Calculated properties

## TiCu8 (100) [I4/mmm, no. 139], 7.7 Å slab
PBEsol results
theoretical band gap: 0.00 eV

## Ag2ZnAsS4 [I-4, no. 82], neutral point defect V_{Ag} (site 1 of 2), relative to the pure elements, supercell of 32 atoms
r2SCAN results
defect formation energy: 0.21 eV

## PdCuGa [I4mm, no. 107]
LDA results
remark: doubtful: it includes the strain energy of another functional's geometry
energy of formation: -0.36 eV/atom

## RbBiF6 (rubidium hexafluorobismuthate) [R-3, no. 148], (11-20) face, 15.7 Å slab
PBEsol results
ionization energy: 9.73 eV

## MoMnGaC [P63mc, no. 186]
r2SCAN results
density of states within about 0.4 eV of the Fermi level: 0.465 states/eV per atom
spin polarisation near the Fermi level: -25.62 %
largest spin moment on one atom: 2.418 μB

## TiIrGe [P-62c], Zr substituting for Ti, 1 in 12
r2SCAN+SOC results
density of states within about 0.4 eV of the Fermi level: 0.367 states/eV per atom

## TiCoNiZn [I-4m2, no. 119], point defect Ir_{Co}, 1/8 substitution
HSE06 results
substitution energy: -1.54 eV

## Ta3Sn [P4/mmm], neutral Sn vacancy, 32-atom cell, Ta-rich
HSE06 results
remark: doubtful: it includes the strain energy of another functional's geometry
defect formation energy: 3.12 eV

## Cd6S2Se3Te [Pm, no. 6], neutral point defect S_{Se} (site 3 of 3), relative to the pure elements, supercell of 24 atoms
SCAN results
remark: doubtful: it includes the strain energy of another functional's geometry
defect formation energy: -0.10 eV

## ZnHfN2 (11-20) [R-3m, no. 166], 13.2 Å slab
HSE03 results
theoretical band gap: 2.23 eV

## YCuSnS3 [Ama2, no. 40]
HSEsol results
theoretical widest gap near the Fermi level: 1.986 eV
theoretical gap between filled and empty levels: 1.986 eV

## monoclinic Ba2BiTaO6
HSE06 results
theoretical widest gap near the Fermi level: 3.535 eV
theoretical gap between filled and empty levels: 3.535 eV
measured: Ba2BiTaO6 (R-3): band gap = 3.2 eV (film, 40 nm, optical absorption)

## NaTaN2 (110) [I-42d, no. 122], 15.0 Å slab
HSE06 results
electron affinity: 2.45 eV

## Sr2RhPtN [P4/mmm, no. 123], point defect O_{N}, doped with 16.7% oxygen
LDA results
density of states within about 0.4 eV of the Fermi level: 0.373 states/eV per atom

## Ti2Sn [I4/mmm], (001) surface, 9.0 Å film
BEEF-vdW results
surface energy: 2.66 J/m2

## Rh2Pt3 [I4/mmm, no. 139]
r2SCAN+SOC results
density of states within about 0.4 eV of the Fermi level: 1.467 states/eV per atom